Calculated properties

Q: What does r2SCAN give for monoclinic Ga2Te2Se in Cm?
A: The calculated band gap is 0.43 eV.
In experiments on Ga2Te2Se (defect zincblende, vacancies without long-range order, F-43m), the band gap is 1.27 eV (optical transmission and reflectance).

Task: estimate the PET-OMat-S (machine-learned potential) result for Nb9Fe2Ru in C2/m.
Answer: volume 16.6 Å³ per atom

Q: What does HSE06 give for monoclinic SnSi2 in C2/m (at the lattice parameters of GeSi2)?
A: The calculated smallest direct gap is 0.865 eV.

Task: estimate the HISS result for tetragonal IrAuSn4 in P4/mmm.
Answer: calculated band gap 0.00 eV